Calculated properties

When LiWBr5 in C2/m is calculated with HSE06 hybrid DFT, the calculated least direct gap is 0.78 eV.
When Tl2AgAlF6 in Fm-3m, #225 is calculated with PBE0, the calculated least direct gap is 5.75 eV and the density is 6.90 g/cm³.
When BaB2O4 in P2_12_12_1, #19 is calculated with r2SCAN meta-GGA, the calculated least direct gap is 5.81 eV.
We ran r2SCAN+U on TlFeCr2O8 in C2/m, #12 and found that its calculated least direct gap is 2.24 eV.
When AcOI in P4/nmm, #129 is calculated with HSE06 hybrid DFT, the calculated least direct gap is 4.78 eV.
When Na2CaMgF6 in R3, #146 is calculated with r2SCAN0, the calculated least direct gap is 10.35 eV, the density is 2.90 g/cm³ and the energy above competing phases is 47 meV/atom.
When RhTeI in P2_1/m, #11 is calculated with HSE06 hybrid DFT, the calculated least direct gap is 1.42 eV and the calculated band gap with spin-orbit coupling is 0.96 eV.
When ZnGaSbTe in R3m is calculated with HSE06 hybrid DFT, the calculated least direct gap is 1.18 eV.
Measurements on Tl3TaS4 (I-43m) find an optical gap of 2.6 eV (optical transmittance edge). We ran HSE06 hybrid DFT on Tl3TaS4 in Pmn21 and found that its calculated least direct gap is 2.83 eV.
When RbPaF6 in Fm-3m is calculated with HSE06 hybrid DFT, the calculated least direct gap is 7.02 eV.
When PBrCl8 in Cm, #8 is calculated with r2SCAN+D4, the calculated least direct gap is 2.27 eV.
When PbMgB2O5 in P-1, #2 is calculated with HSE06 hybrid DFT, the calculated least direct gap is 3.89 eV.
When Cu2Hg2Se2IBr in P21 is calculated with HSE06+D3, the calculated least direct gap is 1.75 eV, the density is 7.18 g/cm³ and the energy above competing phases is 20 meV/atom.
Experimentally, WSe2 (2H, P63/mmc) has a smallest direct gap of 1.73 eV. We ran HSE06 hybrid DFT on WSe2 in P-6m2 and found that its calculated least direct gap is 2.00 eV.
We ran DFT (PBE) on Ba2SrIrO6 in C2/m, #12 and found that its calculated least direct gap is 0.33 eV.
We ran HSE06 hybrid DFT on vacancy-ordered double perovskite Cs2TeI6 and found that its calculated least direct gap is 2.22 eV.
We ran DFT (PBE) on K3TaS4 in Cmc2_1, #36 and found that its calculated least direct gap is 2.66 eV.
Experiment gives NaOsO3 (Pnma) a band gap of 0.1 eV (extrapolated to 0 K, by optical conductivity). We ran r2SCAN meta-GGA on NaOsO3 in Fd-3m, #227 and found that its calculated least direct gap is 0.60 eV.
When HgS2O7 in P21/c is calculated with r2SCAN meta-GGA, the calculated least direct gap is 3.44 eV.
We ran HSE06 hybrid DFT on TlAgSe in P21/m and found that its calculated least direct gap is 1.55 eV.
When LiScS2 in Pm, #6 is calculated with HSE06 hybrid DFT, the calculated least direct gap is 2.13 eV.
We ran r2SCAN+rVV10 on IrTeI in F-43m, #216 and found that its calculated least direct gap is 1.08 eV.
We ran HSE06 hybrid DFT on TlAlSi2Te5 in P1, #1 and found that its calculated least direct gap is 1.36 eV.
We ran r2SCAN meta-GGA on NaSr4N2I3 in P-6m2, #187 and found that its calculated least direct gap is 2.38 eV.